Simulation summary

InGaAsSb (Pmm2), (001)-plane biaxial strain: +2.4% / r²SCAN / energy relative to the unstrained cell 8.002 meV/atom / mean in-plane stress, positive in tension 1.833 GPa
Al / r²SCAN / bulk modulus 93 GPa; vs experiment: bulk modulus 72.2 GPa (isothermal)
Mg4Ga2O7 (P63/mmc), pressure: 4 GPa / r2SCAN+rVV10 / electron effective mass 0.32 electron masses
WSeTe (P-3m1), ε_biax = +2% in the (0001) plane, all other strains zero / rev-vdW-DF2 (remark: without LO-TO splitting) / highest zone-center phonon 269 cm⁻¹
In3AlP3As (Amm2), pressure: 2 GPa / r²SCAN / density of states within about 0.2 eV of the Fermi level 0.468 states/eV per atom
ZrCl4 (P2/c), pressure: 2 GPa / LDA / electron effective mass 1.40 electron masses
T-La2CuO4 (I4/mmm) / PBE / volume 13.7 Å³ per atom; vs experiment: La2CuO4 (Cmce): volume 13.58 Å³/atom (diffraction)
NbCo2Cu (P3m1) / MACE-MPA-0 (machine-learned potential) / bulk modulus 141 GPa
HfPtS4 (P2/m), (100)-plane biaxial strain: +2.4% / PBE+D3(BJ) / lowest optical phonon at the zone centre (negative if imaginary) -75.21 cm⁻¹
Hf2NbTa2C5 (Imm2) / LAK / density of states within about 0.2 eV of the Fermi level 0.282 states/eV per atom
rock-salt PbTe, pressure: 1.5 GPa / PBE0@PBE / calculated smallest direct gap 1.406 eV; vs experiment: PbTe (rocksalt, Fm-3m) at ambient pressure: smallest direct gap 0.32 eV (300 K, direct)
Sb4GaVO10 (Cm), (001)-plane biaxial strain: -2.4% / PBE / energy relative to the unstrained cell 7.007 meV/atom / mean in-plane stress, positive in tension -2.899 GPa
Ca3Pb (Pm-3m), (110)-plane biaxial strain: -2% / PBEsol / calculated band gap 0.00 eV
Cd5HgS6 (P3m1) / PBEsol / density 5.325 g/cm³ / mean distance to the nearest neighbour 2.524 Å / lattice constant a 4.130 Å / lattice constant c 20.16 Å / mean distance from the S site to its 4 nearest neighbours 2.526 Å
MgGeN2 (R-3m), (0001)-plane biaxial strain: +1% / PBEsol (remark: without LO-TO splitting) / highest zone-center phonon 655 cm⁻¹
V2O5 (Pbam), pressure: 10 GPa / PBEsol / hole mass (harmonic mean over directions) 1.018 m_e